silyl chloride [Cmc2_1] by r2SCAN+D4 => mass density 1.38 g/cm3, decomposition energy (negative if stable) -7 meV per atom
UCr2Si2C [P4/mmm] by r2SCAN => net magnetization 0.0 μ_B/atom
NaFe3O5 [C2/m] by r2SCAN => mass density 4.60 g/cm3, decomposition energy (negative if stable) 48 meV per atom, cohesive energy Ec 4.94 eV atom⁻¹
sodium cyanide [P6_3mc] by PBE => mass density 1.26 g/cm3, cohesive energy Ec 4.90 eV atom⁻¹; vs expt.: NaCN (Fm-3m): density 1.546 g/cm³
cubic caesium perchlorate by HSE06 => calculated direct band gap 7.26 eV, mass density 2.96 g/cm3, decomposition energy (negative if stable) 65 meV per atom; vs expt.: CsClO4 (phase not stated): density 3.327 g/cm³ (277 K, orthorhombic)
Re4Os3B3 [P6_3mc] by r2SCAN => mass density 18.93 g/cm3, decomposition energy (negative if stable) 165 meV per atom, cohesive energy Ec 7.40 eV atom⁻¹, density of states at the Fermi level 0.48 per eV per atom
CuGeF7 [Imma] by r2SCAN => ΔE for F2 release 1.18 eV per molecule, first-step weight loss due to F2 release 7.1 %
YbAgSb [P6_3mc] by r2SCAN => mass density 9.15 g/cm3, decomposition energy (negative if stable) -26 meV per atom, cohesive energy Ec 3.25 eV atom⁻¹, density of states at the Fermi level 0.18 per eV per atom
demicheleite-(I) (BiSI) [Pnma] by HSE06 => calculated band gap 2.5 eV; vs expt.: band gap 1.59 eV
Tl2SiS3 [P-1] by rev-vdW-DF2 => V/N 26 Å^3/atom
Y4N2SeS2 [C2/m] by the RPA on the volume (on PBEsol's orbitals) => V_RPA 21.62 Å^3/atom
KY2NbO6 [Pnnm] by r2SCAN => V/N 15 Å^3/atom
chalcopyrite magnesium silicon arsenide [I-42d] by r2SCAN+rVV10 => mass density 3.62 g/cm3, decomposition energy (negative if stable) -21 meV per atom, cohesive energy Ec 3.60 eV atom⁻¹
K2Li3Mn4O10 [P1] by r2SCAN+U => calculated band gap 1.2 eV
Cs2Mo6Te3S3 [P-62m] by r2SCAN+rVV10 => formation energy -0.8 eV atom⁻¹
half-Heusler yttrium platinum bismuth by r2SCAN => net magnetization 0.0 μ_B/atom
KCuRuF7 [C2/c] by r2SCAN => net magnetization 0.0 μ_B/atom
ScCo3C [Pm-3m], NM calculation by r2SCAN => modulus of elasticity in shear 105 GPa, Young's modulus 273 GPa
ScRe [P4/nmm], NM calculation by r2SCAN => V/N 19 Å^3/atom
K2Ca(OH)2Se·6H2O [P4mm] by r2SCAN+rVV10 => formation energy -1.3 eV atom⁻¹
Ta4SiTe4 [I4/mmm] by r2SCAN+rVV10 => formation energy -0.5 eV atom⁻¹
Mn5Ni2Zn2Al [C2/m] by r2SCAN => net magnetization 2.0 μ_B/atom
ordered Mg0.5Cd0.5Te [I-42d] by r2SCAN => V/N 34 Å^3/atom
aluminum orthoniobate [Cmc2_1] by r2SCAN+rVV10 => calculated direct band gap 3.73 eV